Computed values

TlInF3 [C2/m]
functional: PET-MAD-S 1.6 (machine-learned potential)
remark: without LO-TO splitting
highest zone-center phonon: 405 cm⁻¹

Li2NbVSe4(11-20) surface [P-6m2, #187], 6.8 Å thick film
functional: r²SCAN
work function: 4.45 eV

Pd7BiAs2 [Fmmm, #69]
functional: GGA-PBEsol
density of states within about 0.4 eV of the Fermi level: 0.470 states/eV per atom

VMoO5 [Cm, #8]
functional: MACE-MPA-0 (machine-learned potential)
volume: 13.0 Å³ per atom
measured: VMoO5 (P4/n): volume 13.30 Å³/atom (diffraction)